Computed values

With PW91, we obtain for ZrNbF6 (Fm-3m) (-0.5% (111) biaxial strain) a density of states within about 0.2 eV of the Fermi energy of 1.062 states/eV per atom, an E(ε) − E(0) of 0.029 meV/atom and an average in-plane normal stress (+ tensile, − compressive) of -0.096 GPa.

Calculations on ZrSSe (P63mc) (under 1 GPa pressure) with LDA yield a density of states within about 0.2 eV of the Fermi energy of 0.284 states/eV per atom.

Calculations on TiC (P63/mmc) with PBE yield a density of states within about 0.2 eV of the Fermi energy of 0.127 states/eV per atom and an energy relative to the rock-salt phase of 246.6 meV/atom.

With LDA, we obtain for AgVOSe (Pmm2) a density of states within about 0.2 eV of the Fermi energy of 0.620 states/eV per atom, a mean Fermi speed of 2.525 10⁵ m/s, a spin polarisation of the electronic states near the Fermi level of 32.86 % and a largest on-site spin moment of 1.318 μ_B.

With rVV10, we obtain for Pt2GeSi (Pmc21) (uniaxial strain ∥ [100]: -1.6%) a density of states within about 0.2 eV of the Fermi energy of 0.238 states/eV per atom.

Calculations on Ta3Ag (P2/m) with r²SCAN yield a density of states within about 0.2 eV of the Fermi energy of 0.865 states/eV per atom and a mean Fermi speed of 3.773 10⁵ m/s.

Calculations on NbWS3Se (P3m1) with r2SCAN+rVV10 yield a density of states within about 0.2 eV of the Fermi energy of 0.442 states/eV per atom.

Calculations on fcc iridium (Fm-3m) with PBE yield a density of states within about 0.2 eV of the Fermi energy of 0.954 states/eV per atom, a mean Fermi speed of 7.633 10⁵ m/s, a G_H of 221.9 GPa, an isotropic Young's modulus in the Voigt–Reuss–Hill (VRH) scheme of 549.2 GPa, an elastic modulus C11 of 586.4 GPa and an elastic modulus C12 of 230.2 GPa. Experiment gives Ir (Fm-3m) a shear modulus of 209 GPa (polycrystal, 298 K), a Young's modulus of 517 GPa (fcc, 293 K, static), a C11 of 580 GPa (single crystal, 300 K) and a C12 of 242 GPa (single crystal, 300 K).